Calculated properties

At the DD-r2SCANH level, rock-salt CaO (space group Fm-3m) shows a calculated VBM–CBM gap of 6.51 eV. Measurements on it find a band gap of 6.9 eV (rocksalt).
At the DFT-HSE06 level, YPd<sub>2</sub>Zn<sub>3</sub> (space group P6/mmm) (remark: without LO-TO splitting) shows a maximum zone-center phonon frequency (no LO-TO splitting) of 252 cm⁻¹.
At the DFT-PBEsol level, TaMoCo<sub>3</sub>Al<sub>3</sub> (space group Pmm2) shows a heat of formation of -0.17 eV/atom.
At the DFT-HSE06 level, Cd<sub>2</sub>Zn<sub>2</sub>Se<sub>3</sub>Te (space group C2) (-1% biaxial strain in the (001) plane) shows a first-shell Zn bond distance (max.) of 2.637 Å and a perpendicular strain ε<sub>⊥</sub> along the (001) normal of 1.030 %.
At the WC level, NbMoRuCo (space group F-43m) shows a density of states within about 0.2 eV of the Fermi energy of 1.730 states/eV per atom, a mean carrier speed at the Fermi energy of 1.935 10⁵ m/s, a degree of spin polarisation around E<sub>F</sub> of -24.37 % and a highest spin magnetic moment among all atomic sites of 0.905 Bohr magnetons.
According to DFT-HSE06, YSc<sub>3</sub>InN<sub>5</sub> (space group Imm2) has an energy at which optical absorption first reaches 10 per micrometre of 2.785 eV, a power reflection coefficient at 589 nm of 25.96 %, a 589 nm refractive index of 3.078, a 589 nm extinction coefficient of 0.015, a 193 nm refractive index of 2.600 and a 193 nm extinction coefficient of 1.520.
At the GAM level, CdZn<sub>7</sub> (space group Fm-3m) shows a volume of 16.9 Å³ per atom.
At the TPSS level, AuNCO (space group Cmcm) shows a calculated VBM–CBM gap of 1.25 eV.
At the TM level, Au<sub>8</sub>Mg<sub>3</sub> (space group C2/m) (remark: doubtful: it includes the strain energy of another functional's geometry) shows a heat of formation of -0.36 eV/atom.
According to HSE12s, Mg<sub>4</sub>CdSnS<sub>6</sub> (space group P2/m) has a calculated E<sub>g</sub> (direct) of 2.746 eV.
At the HSE12s level, CrAs2 (space group Pnnm) (spins up-down-up-down) shows a magnetization M of 0.00 μB per atom.
At the MACE-MPA-0 (machine-learned potential) level, ErPSe<sub>4</sub> (space group I4<sub>1</sub>/amd) (remark: doubtful: it relaxed to a cell whose proportions differ from the given one's by over 8%) shows a volume of 30.0 Å³ per atom.
At the DFT (LDA) level, CH<sub>3</sub>Cl (space group P2<sub>1</sub>/c) (at 2 GPa) (remark: without LO-TO splitting) shows a maximum zone-center phonon frequency (no LO-TO splitting) of 3066 cm⁻¹.
According to vdW-DF2, LiFeBr<sub>2</sub>I<sub>2</sub> (space group C2) (-1.5% biaxial strain in the (001) plane) has a CBM effective mass of 4.88 m0.
At the DFT-r2SCAN level, In2Ga2SbTe3 (space group Imm2) shows a density of states within about 0.2 eV of the Fermi energy of 0.323 states/eV per atom.
According to DFT-PBEsol, Nb<sub>2</sub>Pt (space group I4/mcm) has a calculated VBM–CBM gap of 0.00 eV. As measured, Nb2Pt (P42/mnm) has a band gap of 0 eV (a metal, no gap).
At the DFT-PBEsol level, U<sub>2</sub>Ni<sub>2</sub>In (space group P4/mbm) shows a D<sub>calc</sub> of 12.91 g/cc, an average nearest-neighbor distance ⟨d<sub>NN</sub>⟩ of 2.737 Å, a lattice parameter along the a axis of 7.447 Å, a c of 3.284 Å and a Ni-site bond length averaged over the 9 nearest neighbours of 2.783 Å. Experiment gives it a = 7.374 Å (X-ray diffraction).
At the DFT-r2SCAN level, SnB2VO6 (space group R-3) (-2.4% uniaxial strain along [0001], other dimensions held) shows a highest spin magnetic moment among all atomic sites of 1.076 Bohr magnetons, a strain energy of 2.841 meV per atom and a σ<sub>uniaxial</sub> (tensile > 0) of -2.982 GPa.
According to HISS, C<sub>30</sub>H<sub>10</sub>F<sub>6</sub>N<sub>2</sub>O<sub>4</sub>S<sub>2</sub> (space group P2<sub>1</sub>/c) (at 4 GPa) has a calculated E<sub>g</sub> (direct) of 1.403 eV.
At the PET-MAD-S 1.6 (machine-learned potential) level, Ag2P2S7 (space group C2/m) shows a volume of 23.1 Å³ per atom.
At the rev-vdW-DF2 level, BN (space group Fmm2) shows a directional harmonic mean hole mass ⟨1/m<sub>h</sub>*⟩⁻¹ of 0.927 m0.
According to DFT-PBEsol, HgCoC4N4Se4 (space group I-4) (-1.6% biaxial strain in the (001) plane) (remark: doubtful: it relaxed to a cell whose proportions differ from the given one's by over 8%) has a volume of 21.4 Å³ per atom. In the lab, unstrained HgCoC4N4Se4 (I-4) shows a volume of 21.00 Å³/atom (213 K, diffraction).
According to DFT-PBEsol, RbLi2CrO4 (space group I-42m) (spins alternating (101) planes) has a highest spin magnetic moment among all atomic sites of 0.732 Bohr magnetons and an E − E(FM start) of 1.82 meV per Cr atom.
According to DFT-PBEsol, PbAl<sub>2</sub>ZrO<sub>6</sub> (space group Amm2) has a Voigt–Reuss–Hill shear modulus of 77.88 GPa, an aggregate Young's modulus Y (VRH) of 199.7 GPa, a median optical transition energy of 7.316 eV, a Voigt-Reuss-Hill Poisson ratio ν<sub>VRH</sub> of 0.282 and a polycrystalline longitudinal elastic wave velocity v<sub>l</sub> of 6.206 km/s.